Compound	Symmetry	Case	Method	Remark	Result	measured
rock-salt AgBr	Fm-3m	-	r2SCANh	-	θD 147 K	Debye temperature 145 K (single crystal)
zircon dysprosium vanadate	-	at the r2SCAN geometry	r2SCANh	4f levels left out	calculated direct band gap 4.20 eV	band gap 3.72 eV (powder, diffuse reflectance)
NaSmP2S6	P21/c	at the r2SCAN geometry	G0W0 from r2SCAN	4f levels left out	calculated direct band gap 4.54 eV	-
SbAs (antimony arsenide)	R3m	-	AM05	-	V/N 25 Å³ per atom	SbAs (R-3m): volume 25.35 Å³/atom (diffraction)
Cr2GeC MAX phase	P63/mmc	-	SCAN	-	bulk modulus 135 GPa	bulk modulus 182 GPa (MAX phase)
CsDyZnTe3	Cmcm	-	r2SCAN	-	V/N 37 Å³ per atom	volume 35.46 Å³/atom (153 K, diffraction)
half-Heusler MnPtSn	-	-	r2SCAN+D3	D3 may have made this false	V/N 20 Å³ per atom	volume 20.48 Å³/atom (diffraction)
HfAg	P4/nmm	-	MS2	-	lattice parameter along the a axis 3.391 Å; cell length c 6.544 Å	-
Fe2P-type Pt2Ge	-	-	PBE	-	lattice parameter along the a axis 6.821 Å; cell length c 3.546 Å	a = 6.68, c = 3.53 Å (Fe2P type)
zinc-blende AlP	F-43m	-	rVV10	-	vL 7.98 km/s; transverse speed of sound 4.59 km/s; θD 545 K	Debye temperature 687 K (300 K)
scandium aluminate perovskite	-	-	B3LYP	-	V/N 9 Å³ per atom	volume 9.30 Å³/atom (diffraction)
brucite (magnesium hydroxide)	-	-	vdW-DF-cx	-	isotropic shear modulus 40.6 GPa; polycrystalline Young's modulus E 96.6 GPa; isotropic Poisson ratio ν 0.189; elastic stiffness c11 159 GPa; elastic stiffness c12 44.2 GPa; elastic stiffness c13 12.0 GPa	shear modulus 35.8 GPa (Brillouin elastic constants), C11 156.7 GPa (brucite, trigonal, single crystal, 300 K, Brillouin scattering), C12 44.4 GPa (brucite (CdI2-type, trigonal), single crystal, 300 K, Brillouin spectroscopy), C13 12 GPa (brucite, trigonal, single crystal, 300 K, Brillouin scattering)